DFT-HSE06 predicts that silver plumbite (C2/c, No. 15) has a computed minimum vertical gap between the valence and conduction bands of 2.51 eV. PBE0 gives cesium trifluoride (R-3m, No. 166) a V/N of 20 A^3/atom. DFT-r2SCAN gives Ag3Cu4F12 (I4mm, No. 107) a density ρ of 5.64 g cm⁻³, a signed distance to the hull of all other phases (positive above) of 79 meV atom⁻¹, an atomization energy per atom of 3.38 eV/atom and a density of states at the Fermi level of 0.13 per eV per atom. In the lab, HgIBr (alloy, Cmc21) shows a band gap of 2.7 eV (approximate absorption edge from UV-vis diffuse reflectance). G0W0 with spin-orbit coupling predicts that mercury(II) bromide iodide (Cmc2_1, No. 36) has a computed electronic band gap of 3.4 eV. DFT-r2SCAN predicts that Lu2ZrO3F4 (Cm, No. 8) has a density ρ of 8.16 g cm⁻³ and an atomization energy per atom of 6.75 eV/atom. DFT-PBE predicts that Mn2SeS (R-3m) has a V/N of 18 A^3/atom. the Hubbard-I limit (on PBEsol, with multiplets scaled to measurement) gives sodium europium molybdate (I-4m2, No. 119) a Δ_CT (occupied bands → 4f states) of 3.4 eV and a valency of the lanthanide ion within Hubbard-I of 3. DFT-r2SCAN gives NaLiBa2F6 (I4/m, No. 87) a density ρ of 5.02 g cm⁻³, a signed distance to the hull of all other phases (positive above) of 40 meV atom⁻¹ and an atomization energy per atom of 4.90 eV/atom. As measured, As2O3 (monoclinic, P21/c) has a band gap of 4.0 eV. HSE06+D3 gives diarsenic trioxide (R3m, No. 160) a computed electronic band gap of 4.5 eV. DFT-r2SCAN gives V2(BO3)(CO3) (R32) a largest site-resolved magnetic moment of 1.91 μ_B, a saturation magnetisation μ_0M_s of 0.62 T, an absolute spin polarisation at the Fermi level of 100 % and a FM stabilisation energy against the most favourable competing order of 8 meV per magnetic atom. DFT-PBE gives Na2LiNiH6 (Fm-3m, No. 225) an E_form of -0.2 eV/atom. LAK predicts that Li4SrP2 (R-3m, No. 166) has a computed minimum vertical gap between the valence and conduction bands of 2.52 eV.